CrMo5Ge2 in P-4m2, no. 115 was studied in r2SCAN meta-GGA, where its density of states within about 0.4 eV of the Fermi level equals 0.545 states/eV per atom and its energy of mixing from Cr3Ge and Mo3Ge in the Pm-3n structure equals 33.1 meV/atom. A Fe dopant on a vanadium site in lutetium orthovanadate in C2/c, no. 15 (1 in every 4 substituted) was studied in DFT (PBEsol), where its theoretical gap between filled and empty levels equals 0.404 eV. Within r2SCAN meta-GGA, a neutral Sn-on-Ga antisite in ZnGaSnSb3 in Imm2 (30-atom cell) (remark: doubtful) is found to have a density of states within about 0.4 eV of the Fermi level of 0.155 states/eV per atom. Within DFT (PBEsol), the (001) surface of Sn4S5 in I4/m (5.5 Å film) is found to have a theoretical band gap of 0.0 eV. Within GFN1-xTB (tight binding), Al6SbPAs4 in Cm, no. 8 is found to have a volume of 22 Å³/atom. A W dopant on a Cr site (8-fold site) in Mo4Cr3 in I4/mmm, no. 139 (1 in every 15 substituted) was studied in optB88-vdW, where its density of states within about 0.4 eV of the Fermi level equals 0.862 states/eV per atom. An ultrathin sheet of SbSe2 in P-3m1, no. 164 (3-layer stack) was studied in HSE06+D3(BJ), where its work function equals 5.5 eV. the ScCuSe2(11-20) surface in P3m1, no. 156 (t_film = 15.5 Å) was studied in r2SCAN+SOC, where its electron affinity equals 3.9 eV. In3GaAs4 in Amm2, no. 38 was studied in r2SCAN+D3(BJ) (remark: doubtful: it includes the strain energy of another functional's geometry), where its energy of mixing from InAs and GaAs in the P42/mnm structure equals 16.95 meV/atom. Within r2SCAN meta-GGA, a Mo dopant on a vanadium site in NiVO4 in Imma, no. 74 (1 in every 6 substituted) is found to have a net spin moment of the cell of 7 μB and a largest spin moment on one atom of 1.217 μB. A Pb dopant on an Al site (site 1 of 5) in In2Al5As6Sb in Cm, no. 8 (1 in every 10 substituted) was studied in r2SCAN+SOC (remark: doubtful: it includes the strain energy of another functional's geometry), where its substitution energy equals 1.9 eV. Within r2SCAN+D3(BJ), the Ti3Sn(100) surface in I4/mmm, no. 139 (t_film = 8.0 Å) is found to have a surface energy of 2.1 J/m2. Within DFT (PBEsol), a Ru dopant on a Ga site in gallium(III) phosphide (1 in every 27 substituted) (remark: doubtful: the moment doesn't fit the electron count, so bands are partly filled on this k-mesh) is found to have a theoretical widest gap near the Fermi level of 0.261 eV and a theoretical gap between filled and empty levels of 0.000 eV. When undoped GaP (zinc blende, F-43m) is measured, the band gap is 2.34 eV (10 K). SrPd2Au4 in I4/mmm, no. 139 was studied in r2SCAN+SOC, where its density of states within about 0.4 eV of the Fermi level equals 0.345 states/eV per atom. Within r2SCAN+rVV10, a Fe dopant on a Mn site in MnGa12 in Im-3, no. 204 (1 in every 4 substituted) is found to have a density of states within about 0.4 eV of the Fermi level of 0.383 states/eV per atom, a spin polarisation near the Fermi level of -16.56 %, a net spin moment of the cell of 10.82 μB and a largest spin moment on one atom of 3.460 μB. Within DFT (PBEsol), a neutral Fe vacancy (14-fold site) in A15 Fe in Pm-3n (32-atom cell) is found to have a density of states within about 0.4 eV of the Fermi level of 1.407 states/eV per atom, a spin polarisation near the Fermi level of 33.96 %, a net spin moment of the cell of 64.37 μB and a largest spin moment on one atom of 2.643 μB. Within SevenNet-l3i5 (machine-learned potential), PdZn5 in Amm2, no. 38 is found to have a bulk modulus of 100 GPa. The (11-20) surface of Sc2SiS in R-3m (5.5 Å film) was studied in r2SCAN meta-GGA, where its density of states within about 0.2 eV of the Fermi level equals 0.800 states/eV per atom. the InNiO3(11-20) surface in R3c, no. 161 (t_film = 5.2 Å) was studied in PBEsol+U, where its net moment equals 0.2 μB/atom. Within HSE06 hybrid DFT, a neutral Li antisite on the Cd site in hexagonal lithium cadmium borate (36-site supercell, all Δμ = 0 relative to the elemental phases) (remark: doubtful: it includes the strain energy of another functional's geometry) is found to have a defect formation energy of 0.9 eV. the Rb2NaMnO4(010) surface in P2_1/m, no. 11 (t_film = 11.9 Å) was studied in HSE06 hybrid DFT, where its mean distance to the nearest neighbour equals 2.038 Å, its distance between the film's outermost nuclei equals 10.98 Å and its shortest distance between two atoms equals 1.657 Å. Within r2SCAN+rVV10, Ti3Cu2O in P4_132, no. 213 is found to have a density of states within about 0.4 eV of the Fermi level of 0.896 states/eV per atom. Within BEEF-vdW, the LaPdGaAl2(100) surface in Imm2, no. 44 (t_film = 8.6 Å) (remark: doubtful: it includes the strain energy of another functional's geometry) is found to have a surface energy of 1.2 J/m2. Within MACE-MPA-0 (machine-learned potential), Fe2Pt2Cu5Ni in Pm is found to have a shear modulus (Hill average) of 60.72 GPa, a Young's modulus (Hill average) of 161.1 GPa, a highest zone-centre vibration of the computed cell of 242.7 cm⁻¹, an energy of mixing from FePtNi3 and FePtCu3 in the R3m structure of 8.340 meV/atom, a Poisson's ratio (Hill average) of 0.327 and a longitudinal speed of sound in a polycrystal of 4.584 km/s.